DFT results

Compound, Symmetry, Case, Method, Remark, Result, observed
Ta₃Fe₂Cu, P4/mmm, -, LDA, -, density of electronic states g(E) within roughly 0.2 eV on either side of the Fermi level 0.825 states/eV per atom; spin polarization near the Fermi level 37.02 %; largest atomic spin magnetic moment 0.894 μB, -
K₂PdTe₂, Cmc2₁, -, HSE06, -, theoretical Eg (direct) 1.946 eV; median of the optical transition energies 4.245 eV, -
potassium monoxide, R-3m, in the Tl₂O lattice, SCAN, doubtful: the gap is so narrow that the bands may be crossed or inverted, theoretical band gap 0.0 eV, -
C₅BCl₂MnO₅, Fdd2, -, rVV10, -, V/N 17 Å3/atom, "volume 17.30 Å³/atom (173 K, diffraction)"
In₃B₃N₄Sb₂, Amm2, -, LDA, -, density of electronic states g(E) within roughly 0.4 eV on either side of the Fermi level 0.159 states/eV per atom, -
C₈H₆S₂, P2₁/c, uniaxial strain ∥ [001]: -0.75%, HSE06+D3, -, theoretical band gap 3.5 eV, -
Pb₂H₂Cl₄, P2₁/c, -, HSE06, -, CBM effective mass 0.71 mₑ, -
Mo₃Pd₂, I4/mmm, -, SCAN, -, density of electronic states g(E) within roughly 0.2 eV on either side of the Fermi level 0.827 states/eV per atom, -